Computed values

YSc₆InSiN₇ (P1̄, No. 2), middle impurity pair | r2SCAN meta-GGA | interaction energy of the pair (negative for attraction): -0.694 eV
M'-GdTaO₄, Sc_Gd center, 1 of 4 replaced | GGA-PBEsol | lattice constant a: 5.087 Å | lattice constant b: 5.491 Å | lattice constant c: 5.262 Å | mean distance from the doped site to its 8 nearest neighbours: 2.327 Å | change in volume per atom: -2.052 %
SrV3O8 (C2/m), (110) surface, 9.3 Å film | HISS | largest spin moment on one atom: 0.687 μB
Mg₃Bi₂ (R3̄c, No. 167), (0001)-oriented surface, film thickness 14.3 Å | LAK (remark: doubtful: it includes the strain energy of another functional's geometry) | surface energy: 0.3 J/m2
B2 IrAl (Pm3̄m, No. 221), iridium-site vanadium, 1 of 16 replaced | MS-B86bl | density of states within about 0.4 eV of the Fermi level: 0.221 states/eV per atom | spin polarisation near the Fermi level: -7.83 % | net spin moment of the cell: 2.99 μB | largest spin moment on one atom: 2.219 μB
NbPtSi (Pnma), Cu substituting for Pt, 1 in 8 | GGA-PBEsol | density of states within about 0.4 eV of the Fermi level: 0.531 states/eV per atom
TaSn₃S₆Se₂ (Pm, No. 6), isolated sheet, 1-layer | optB86b-vdW | density of states within about 0.2 eV of the Fermi level: 0.149 states/eV per atom
Cr₂InCl₆ (P3̄1m, No. 162), (112̄0)-oriented surface, film thickness 12.4 Å | HSE06 hybrid DFT | theoretical band gap: 1.5 eV
CrCo2Ga (Fm-3m), Ge substituting for Ga, 1 in 8 | MACE-MPA-0 (machine-learned potential) | substitution energy: 0.1 eV
Ti4O5 (I4/m), Cd substituting for Ti, 1 in 16 | r2SCAN meta-GGA | substitution energy: 4.2 eV
Mg3Y3CuZn2 (P-62m), (10-10) surface, 6.4 Å film | r2SCAN+SOC (remark: doubtful: it includes the strain energy of another functional's geometry) | surface energy: 1.3 J/m2
PdCuTe₄ (P2/m, No. 10) | HSE12s | density of states within about 0.4 eV of the Fermi level: 0.418 states/eV per atom
AuCu2InSn4 (P-3m1) | GGA-PBEsol | volume: 22 Å³/atom
LiCrSe₂ (R3̄m, No. 166) | r2SCAN+rVV10 | net moment: 0.8 μB/atom
YAu₂ (I4/mmm, No. 139), (001)-oriented surface, film thickness 17.9 Å | DFT-LDA | work function: 5.0 eV
Cs₂LiCrI₆ (P3̄m1, No. 164), Vac_Cs⁰ center, periodic cell with 30 atoms | PBEsol+DMFT | largest lasting moment of a d shell in the paramagnet: 3.437 μB | largest instantaneous moment of a d shell: 3.626 μB
Co₂Pd₇Ni₅ (P3m1, No. 156) | EAM (force field) | bulk modulus: 158 GPa
Sr3Bi2 (R-3) | B1WC | theoretical widest gap near the Fermi level: 0.529 eV | theoretical gap between filled and empty levels: 0.529 eV
cubic SrTiO₃ (Pm3̄m, No. 221), Gd_Ti center, 7.14% Gd doping | r2SCAN meta-GGA (remark: doubtful: the cells may differ in a second way, such as a distortion that only some of them made, so their differences needn't come from the stated change) | theoretical widest gap near the Fermi level: 2.626 eV; vs experimental value: undoped SrTiO3 (Pm-3m): band gap = 3.2 eV (powder, photoelectrochemical photocurrent spectrum)
Zr₂SeTe₂S (Cm, No. 8) | HSE06+D3(BJ) | theoretical band gap: 0.4 eV
TiCo₅Al₄ (P4/mmm, No. 123), Ti_Al⁰ center (next to 5 Al, 8 Co and 1 Ti), periodic cell with 40 atoms | r2SCAN meta-GGA (remark: doubtful: the cells may be in different spin or electronic states, so their differences needn't come from the stated change) | density of states within about 0.4 eV of the Fermi level: 0.369 states/eV per atom | net spin moment of the cell: 5.528 μB | largest spin moment on one atom: 0.816 μB
Ni2AgSn4 (C2/m) | r2SCAN meta-GGA | lattice constant a: 7.347 Å | lattice constant b: 4.246 Å | lattice constant c: 9.248 Å | density: 8.357 g/cm³ | mean distance to the nearest neighbour: 2.637 Å | mean distance from Ag to its 8 nearest neighbours: 2.850 Å
Rb₂LaOsO₆ (Fm3̄m, No. 225), (110)-oriented surface, film thickness 12.1 Å | HSE12s | theoretical band gap: 0.0 eV
Ti₂PdCu₂ (P4/nmm, No. 129), (110)-oriented surface, film thickness 4.5 Å | GGA-PBEsol | work function: 4.4 eV
YbPdPb (P-62m), (10-10) surface, 6.8 Å film | BEEF-vdW (remark: doubtful) | density of states within about 0.2 eV of the Fermi level: 0.667 states/eV per atom
SrAg₂Al₂ (P4/nmm, No. 129), (110)-oriented surface, film thickness 8.8 Å | SG4 | work function: 3.6 eV
Ru₅PdGa₅Pb (C2, No. 5), two solute atoms near each other | r2SCAN meta-GGA | density of states within about 0.4 eV of the Fermi level: 0.442 states/eV per atom | interaction energy of the pair (negative for attraction): -0.054 eV
chalcopyrite ZnSiAs₂ | HSE06 hybrid DFT | lattice constant a: 5.624 Å | lattice constant c: 10.92 Å; vs experimental value: a = 5.61, c = 10.88 Å (chalcopyrite, 298 K)
EuBrI (Pnma, No. 62), Cl_Br center, 1 of 8 replaced | HSE06 hybrid DFT | theoretical widest gap near the Fermi level: 2.916 eV | theoretical gap between filled and empty levels: 2.916 eV | net spin moment of the cell: 56 μB | largest spin moment on one atom: 6.965 μB
cubic Sc₂O₃ | HSE06 hybrid DFT | energy of formation: -3.8 eV/atom; vs experimental value: formation enthalpy = -1909 kJ/mol (C-type (bcc), 298.15 K)
Sc4N2Se3 (C2/m), (010) surface, 5.5 Å film | HSEsol | electron affinity: 3.3 eV
Ni₂CuAl₂ (R3m, No. 160), Ni_Cu⁰ center, 35-atom cell, chemical potentials of the pure elements | r2SCAN meta-GGA | defect formation energy: -0.2 eV